DFT results

compound & space group & case & functional & remark & result & lab value \\
\hline
ZrSiS & P4/nmm & - & DFT-LDA & - & cell volume per atom 16.2 Å³ per atom & volume = 16.95 Å³/atom (diffraction) \\
Sc$_{4}$InN$_{5}$ & C2/m & -1% uniaxial strain along [100] & DFT (PBEsol) & - & cell volume per atom 11.4 Å³ per atom & - \\
Zr$_{3}$HfO$_{8}$ & P$\bar{4}$m2 & - & DFT (PBEsol) & - & cell length a 3.578 angstrom; lattice parameter c 10.33 angstrom; ρ$_{calc}$ 7.285 g/cm3; mean distance to the closest neighbouring atom 2.072 angstrom; minimum first-shell coordination distance d$_{min}$ of O 2.064 angstrom; longest center-to-vertex distance in the O coordination polyhedron 2.075 angstrom & - \\
Zn$_{2}$NiO$_{3}$ & P$\bar{3}$m1 & -2% biaxial strain in the (0001) plane & PET-OMat-S (machine-learned potential) & - & strain energy E$_{s}$ 7.852 meV atom⁻¹; ⟨σ$_{∥}$⟩ (tension positive) -6.490 GPa & - \\
Al$_{2}$TeSe & P6$_{3}$mc & - & rev-vdW-DF2 & - & formation energy -0.53 eV atom⁻¹ & - \\
tennantite (Cu$_{12}$As$_{4}$S$_{13}$) & - & -1% biaxial strain in the (001) plane & DFT (PBEsol) & - & electronic DOS in a window of about ±0.4 eV centered on the Fermi energy 0.336 states/eV per atom; strain energy E$_{s}$ 0.783 meV atom⁻¹; ⟨σ$_{∥}$⟩ (tension positive) -0.718 GPa & - \\
2H-WS$_{2}$ & P6$_{3}$/mmc & -1.5% biaxial strain in the (0001) plane & rVV10 & - & minimum optical phonon frequency ω$_{min}$ at the Γ point (imaginary modes negative) 24.38 cm-1 & - \\
BN & F-43m & - & LDA+SOC & - & calculated band gap 4.36 eV & band gap = 6.4 eV (zincblende, 300 K, indirect) \\
Hf$_{3}$Zr$_{3}$Al$_{2}$N$_{2}$ & Amm2 & +2.4% biaxial strain in the (100) plane & DFT (PBEsol) & - & cell length a 8.736 angstrom; b 3.390 angstrom; lattice parameter c 11.64 angstrom; ρ$_{calc}$ 8.584 g/cm3; mean distance to the closest neighbouring atom 2.378 angstrom; minimum first-shell coordination distance d$_{min}$ of N 2.232 angstrom & - \\
Ge$_{3}$C & R3m & - & GFN1-xTB (tight binding) & - & cell volume per atom 18.6 Å³ per atom & - \\
LiLaTiO$_{4}$ & P4/nmm & -0.75% biaxial strain in the (001) plane & PBE+D3(BJ) & - & strain energy E$_{s}$ 0.545 meV atom⁻¹; ⟨σ$_{∥}$⟩ (tension positive) -0.980 GPa & - \\
Pb$_{2}$ZrTiO$_{6}$ & Amm2 & - & DFT (PBE) & - & cell volume per atom 14.2 Å³ per atom & - \\
InBN2 & Pmm2 & - & rev-vdW-DF2 & - & formation energy -0.04 eV atom⁻¹ & - \\
BaCd$_{2}$P$_{2}$ & P$\bar{3}$m1 & on the lattice of BaCd2As2 & HSE06 hybrid DFT & - & calculated band gap 1.08 eV & unstrained BaCd2P2 (P-3m1): band gap = 1.46 eV (powder, photoluminescence) \\
tetragonal AgGaS$_{2}$ & - & started as I-42d & DFT (PBE) & without LO-TO splitting & highest phonon wavenumber at q = 0 (without LO–TO splitting) 332 cm-1 & highest zone-centre phonon = 368 cm⁻¹ (a transverse E mode) \\
ScTaPd6 & P4/mmm & +3% uniaxial strain along [110] & DFT (PBEsol) & - & mean ε$_{trans}$ -0.858 % & - \\